AM05 predicts that Al4AsN3 [P-43m] (remark: doubtful: it includes the strain energy of another functional's geometry) has an E_form of -0.73 eV/atom.
BLYP gives Co1 Ga8 Lu2 [P4/mmm] an E_form of -0.33 eV/atom.
PBEsol gives Ru4 Ta1 Ti1 [F4̄3m] (remark: doubtful: it includes the strain energy of another functional's geometry) an E_form of -0.08 eV/atom.
PBE predicts that Li5Cl4Br [I4/mmm] has an E_form of -1.87 eV/atom.
PBE gives Cd1 Mg1 Se2 [P3m1] (P3m1 ordered phase, 25% dissimilar pairs) an E_form of -0.93 eV/atom.
revPBE gives skutterudite RhSb₃ (remark: doubtful: it includes the strain energy of another functional's geometry) an E_form of -0.31 eV/atom. When it is measured, the formation enthalpy is -135.2 kJ/mol (powder, high-temperature direct synthesis calorimetry).
PET-OMat-S (machine-learned potential) predicts that Co1 Ti1 [R3̄m] has an E_form of -0.08 eV/atom. As measured, Co1 Ti1 (Pm-3m) has a formation enthalpy of -82.6 kJ/mol (298 K, direct synthesis calorimetry).
RPBE gives Hf1 O6 Pb2 Ti1 [Pmm2] (remark: doubtful: it includes the strain energy of another functional's geometry) an E_form of -2.34 eV/atom.